Computed values

| Crystal | Symmetry | Case | Method | Remark | Result | measured |
|---|---|---|---|---|---|---|
| Au4In | P-6m2 | - | r²SCAN+rVV10 | - | N(E) within ~0.2 eV of EF 0.279 states/eV per atom | - |
| MoSSe | P-3m1, no. 164 | - | PBE+D3(BJ) | - | relative energy vs. P-6m2 ordering -2.290 meV atom⁻¹ | - |
| AgTi | P4/nmm, no. 129 | - | rSCAN | - | N(E) within ~0.2 eV of EF 0.536 states/eV per atom; mean magnitude of the group velocity on the Fermi surface 4.263 10⁵ m/s | - |
| Cs2GeI6 | Fm-3m, no. 225 | - | GGA-PBEsol | - | a-axis lattice constant 11.33 angstrom; mass per unit volume 5.027 g/cm^3; mean nearest-neighbour distance 3.043 angstrom; distance from germanium to the closest atom in its first coordination shell 2.768 angstrom; maximum distance from Ge to its first-shell neighbors 2.768 angstrom | - |
| AlBiGaInSb4 | Aem2, no. 39 | -3% biaxial strain in (100), no Poisson relaxation | r²SCAN | - | N(E) within ~0.4 eV of EF 0.201 states/eV per atom; strain energy 20.58 meV atom⁻¹; average in-plane normal stress (+ tensile, − compressive) -3.377 GPa | - |
| CGeSi3 | Cm, no. 8 | +3% biaxial strain in (001), no Poisson relaxation | GGA-PBEsol | doubtful | strain energy 23.69 meV atom⁻¹ | - |
| yttrium monoaluminate | R32, no. 155 | +2.4% [1-100] uniaxial strain, lateral dimensions fixed | GGA-PBEsol | - | CBM effective mass 0.46 mₑ | - |
| ordered Sn0.25Si0.25Ge0.5 | P-4m2, no. 115 | ε_[001] = +2.4%, uniaxial | WC | - | strain energy 3.057 meV atom⁻¹; axial stress under uniaxial loading (tensile positive) 1.668 GPa | - |
| wurtzite ZnSe | P63mc | +2% biaxial strain in the (0001) plane | GGA-PBEsol | - | theoretical minimum direct band gap 1.162 eV | unstrained ZnSe (wurtzite, P63mc): band gap = 2.8 eV |
| P2PbSi | P3m1, no. 156 | ε_biax = +0.8% in the (0001) plane | PBE+D3 | - | strain energy 1.297 meV atom⁻¹; average in-plane normal stress (+ tensile, − compressive) 0.977 GPa | - |
| GeSiW | I4mm, no. 107 | ε_biax = -3% in the (001) plane | GGA-PBEsol | - | N(E) within ~0.2 eV of EF 0.208 states/eV per atom; mean magnitude of the group velocity on the Fermi surface 5.102 10⁵ m/s; strain energy 41.39 meV atom⁻¹; average in-plane normal stress (+ tensile, − compressive) -16.07 GPa | - |
| ordered Mg0.25Zn0.25Cd0.5F2 | Immm, no. 71 | - | HSE06@PBE | - | theoretical band gap Eg 5.74 eV | - |
| BaSrTi2O6 | Fm-3m | +3% shear strain between [110] and [001] | rigid-ion Morse (force field) | - | strain energy 4.493 meV atom⁻¹; shear stress τ 3.851 GPa | - |
| InCu2 | P-3m1 | - | GGA-PBEsol | doubtful | mean magnitude of the group velocity on the Fermi surface 9.965 10⁵ m/s | - |
| IrO2 | P42/mnm | - | PET-OMat-S (machine-learned potential) | without LO-TO splitting | top zone-centre optical mode 722 cm-1 | highest zone-centre phonon = 752 cm⁻¹ (rutile, A1g, highest of Raman-active modes only, Raman scattering) |
| rutile titania | - | +2% [100] uniaxial strain, lateral dimensions fixed | rigid-ion Morse (force field) | - | strain energy 4.370 meV atom⁻¹; axial stress under uniaxial loading (tensile positive) 6.549 GPa | - |
| BiGeSbTe4 | - | sheet, uniaxial strain εxx = +1.5%, x ∥ shortest lattice vector | GGA-PBE | - | theoretical minimum direct band gap 0.940 eV | - |
| AsCaIMg | Pmm2, no. 25 | - | GGA-PBE | - | Debye characteristic temperature from elastic data 124.8 K | - |
| ordered Sn0.25Si0.75O2 | Immm, no. 71 | -3% biaxial strain in (001), no Poisson relaxation | GGA-PBEsol | - | CBM effective mass 0.38 mₑ | - |
| Cr3Co2Si | Fd-3m | - | GGA-PBE | - | volume per atom 11.5 Å³/atom | - |
| chalcopyrite magnesium silicon nitride | I-42d, no. 122 | - | PBE+D3(BJ) | - | formation energy from the elements -1.26 eV atom⁻¹ | - |
| TaNb2VO10 | Amm2 | - | optB88-vdW | - | CBM effective mass 1.16 mₑ | - |
| Hf3ZrTa2N6 | C2 | -1.2% uniaxial strain along [001] | GGA-PBE | - | N(E) within ~0.4 eV of EF 0.336 states/eV per atom; strain energy 2.026 meV atom⁻¹; axial stress under uniaxial loading (tensile positive) -4.761 GPa | - |
| Li2NiH4 | I4/mmm | - | GGA-PBEsol | - | volume per atom 8.0 Å³/atom | - |
| KLaTi2O6 | Amm2 | -0.5% biaxial strain in the (001) plane | GGA-PBEsol | - | maximum distance from La to its first-shell neighbors 2.787 angstrom; strain perpendicular to the (001) plane 0.349 % | - |
| Al3BiPSb | P3m1, no. 156 | - | GGA-PBEsol | doubtful | isotropic shear modulus μ (Hill approximation) 24.72 GPa; Young's modulus (Voigt–Reuss–Hill average) 64.69 GPa; c11 88.85 GPa; c12 47.24 GPa; c13 30.44 GPa; c33 112.5 GPa | - |
| MnFePtNi5 | P4/mmm | - | GGA-PBEsol | - | net spin moment 1.23 μB per atom | - |
| ordered NbSnS3Te0.5Se0.5 | P3m1, no. 156 | - | PET-MAD-S 1.6 (machine-learned potential) | doubtful: it includes the strain energy of another functional's geometry | formation energy from the elements -0.72 eV atom⁻¹ | - |
| antifluorite disodium telluride | - | - | DFT-LDA | - | isotropic shear modulus μ (Hill approximation) 12.17 GPa; Young's modulus (Voigt–Reuss–Hill average) 31.05 GPa; c11 37.71 GPa; c12 15.72 GPa; c44 13.03 GPa | - |
| ordered W0.5Mo0.5SSe | P-6m2, no. 187 | ε_biax = -3% in the (0001) plane | HSE06@PBE | - | theoretical band gap Eg 1.34 eV | W0.5Mo0.5SSe (alloy, P63/mmc): optical gap = 1.74 eV (nanostructure, UV-Vis absorbance) |
| ordered Hf0.5Zr0.5O2 | P-4m2, no. 115 | at 3 gigapascals | WC | - | volume per atom 10.9 Å³/atom | - |
| ordered Cd0.75Zn0.25S | P-43m, no. 215 | - | GGA-PBEsol | - | frequency of the lowest Γ-point optical mode (negative values denote imaginary frequencies) 54.37 cm-1 | - |